Calculated properties

crystal	symmetry	case	functional	remark	highest-frequency Γ mode without LO–TO splitting [cm^-1]	lab value
cubic GaPt6Sb	Fm-3m, #225	-	PET-OMat-S (machine-learned potential)	without LO-TO splitting	180	-
orthorhombic ordered Hg0.25Cd0.75O	Pmmm, #47	-	DFT (PBEsol)	without LO-TO splitting	381	-
monoclinic Br2ClHK4	P2/m, #10	-	PET-MAD-S 1.6 (machine-learned potential)	without LO-TO splitting	480	-
MgSn2S3	Immm	-	PET-OMAD-S (machine-learned potential)	without LO-TO splitting	243	-
open-framework Si (Si24)	Cmcm, #63	under uniaxial strain of +0.8% in the [010] direction	GFN1-xTB (tight binding)	without LO-TO splitting	471	unstrained Si (Fd-3m): highest zone-centre phonon 520 cm⁻¹ (Raman scattering)
orthorhombic ordered In0.2Ga0.2Al0.6P	Imm2, #44	+1% biaxial strain parallel to (001)	DFT (PBEsol)	without LO-TO splitting	451	-
MgAl2O4 spinel	Fd-3m	-4.5% uniaxial strain along [111]	DFT (PBEsol)	without LO-TO splitting	773	unstrained MgAl2O4 (cubic spinel, Fd-3m): highest zone-centre phonon 782 cm⁻¹ (single crystal, Raman spectroscopy)
hexagonal Cu3Sn	P63/mmc, #194	biaxially strained by +2% in the (0001) plane, cell otherwise fixed	r2SCAN meta-GGA	without LO-TO splitting	211	-
rhombohedral Cd4S6SeZn3	R3m, #160	+0.5% biaxial strain parallel to (0001)	r2SCAN meta-GGA	without LO-TO splitting	333	-
orthorhombic InN5Sc3Y	Imm2, #44	-	r2SCAN meta-GGA	without LO-TO splitting	627	-
trigonal Cd3SeTe5Zn3	P3m1, #156	+3% strain along [0001], no Poisson relaxation	DFT (PBEsol)	without LO-TO splitting	204	-
orthorhombic HgI	Cmme, #67	-	rVV10	without LO-TO splitting	116	HgI (I4/mmm): highest zone-centre phonon 194 cm⁻¹ (Raman and infrared spectroscopy)
tetragonal CuIr2W	I4/mmm, #139	-	MACE-MPA-0 (machine-learned potential)	without LO-TO splitting	200	-
AlB2-type B2V	-	under uniaxial strain of +3% in the [0001] direction	DFT-LDA	without LO-TO splitting	977	-
trigonal F6LiRbZn	P312, #149	+1.5% strain along [0001], no Poisson relaxation	r2SCAN meta-GGA	without LO-TO splitting	485	-
cubic AlAu2Ti	Fm-3m, #225	-	EAM (force field)	without LO-TO splitting	203	-
rhombohedral GeS4Sb2	R-3m, #166	-	rVV10	without LO-TO splitting	271	-
trigonal CoFe2	P-3m1, #164	-	DFT (PBEsol)	without LO-TO splitting	293	-
triclinic Ru2W	P-1, #2	-	HSE06 hybrid DFT	without LO-TO splitting	247	-
monoclinic ordered Cd0.5Zn0.5Sn0.5Ge0.5O2	Pm, #6	-	r2SCAN meta-GGA	without LO-TO splitting	617	-
hcp In	-	-	r2SCAN meta-GGA	without LO-TO splitting	103	-
Ag2ZnGeS2Se2	Fmm2	-	DFT (PBEsol)	without LO-TO splitting	338	-
orthorhombic K2Se	Fdd2, #43	-	r2SCAN meta-GGA	without LO-TO splitting	156	-
PbHg4SeTe4	R3m	on the lattice of CdHg4SeTe4	DFT (PBEsol)	without LO-TO splitting	155	-